Calculated properties

| crystal | space group | system | functional | result | expt. |
|---|---|---|---|---|---|
| TlGaF<sub>4</sub> | C2/c, no. 15 | - | HSE06 | calculated least direct gap 5.58 eV; density 6.39 g/cm³; energy above competing phases -20 meV/atom | - |
| LaPd<sub>2</sub>Si<sub>2</sub> | I4/mmm, no. 139 | - | r²SCAN+rVV10 | net moment 0.00 μB per atom | - |
| CaMgZn<sub>2</sub>Si<sub>2</sub> | P-6m2, no. 187 | - | r²SCAN | calculated band gap 0.00 eV | - |
| La<sub>2</sub>MnCrO<sub>6</sub> | C2/m, no. 12 | - | r²SCAN | mean electron mass 0.97 electron masses | - |
| KMgBO3 | C2/m | - | r²SCAN+rVV10 | volume 14.4 Å³ per atom | KMgBO3 (P213): volume 13.30 Å³/atom (295 K, diffraction) |
| Na<sub>2</sub>BaSbH | P4/mbm, no. 127 | - | r²SCAN+rVV10 | energy of formation -0.70 eV per atom | - |
| Li5TiB4 | R-3m | - | phonons alone in r²SCAN, at 300 K | mean free path of electrons at 300 K in r2SCAN 17.3 nm | - |
| thorium dicarbide | P3<sub>1</sub>21, no. 152 | - | r²SCAN+rVV10 | volume 15.4 Å³ per atom | ThC2 (C2/c): volume 14.69 Å³/atom (diffraction) |
| ferroelectric lithium metaniobate | - | - | DD-r²SCANH with spin-orbit coupling | calculated band gap 5.66 eV | band gap 4.0 eV (approximate value) |
| antiperovskite Sr<sub>3</sub>SnO | Pm-3m, no. 221 | - | r²SCAN+rVV10 | energy of formation -1.74 eV per atom | - |
| Pt<sub>2</sub>Al<sub>3</sub> | P-3m1, no. 164 | - | r²SCAN | density 9.80 g/cm³; energy above competing phases -59 meV/atom; states at Fermi level 0.17 per eV per atom | Pt2Al3 (phase not stated): density 9.862 g/cm³ (phase stable below 1794 K, X-ray) |
| MgGaGeN<sub>3</sub> | Cc, no. 9 | - | HSE06 | net moment 0.00 μB per atom | - |
| ScVPt<sub>6</sub> | Fm-3m, no. 225 | - | r²SCAN | net moment 0.14 μB per atom | - |
| CaMg<sub>2</sub>Sb<sub>2</sub> | P-3m1, no. 164 | - | r²SCAN | electronic permittivity 8.90 | - |
| W4Os | I4/m | - | LDA | depth of absorption at 30.4 nm by TDDFT 12.9 nm; depth of absorption at 58.4 nm by TDDFT 4.9 nm; reflectance at 30.4 nm by TDDFT 0.91 %; reflectance at 58.4 nm by TDDFT 45.6 % | - |
| Sr<sub>2</sub>SF<sub>2</sub> | P-3m1, no. 164 | temperature: 300 | self-consistent phonons (a learned potential corrected by r²SCAN, on DFT's structure as the potential relaxed it when warm) | lowest static frequency in the superlattice at 300 K by SCPH in a potential corrected to r2SCAN 36 cm⁻¹; static frequency of the softest mode that doubles the cell at 300 K by SCPH in a potential corrected to r2SCAN 62 cm⁻¹; static frequency of the lowest optical mode at Γ at 300 K by SCPH in a potential corrected to r2SCAN 100 cm⁻¹; anharmonicity σ at 300 K by SCPH in a potential corrected to r2SCAN 0.27; volume at 300 K by SCPH in a potential corrected to r2SCAN 21.03 Å³ per atom; vibrational free energy at 300 K by SCPH in a potential corrected to r2SCAN -10.8 meV per atom | - |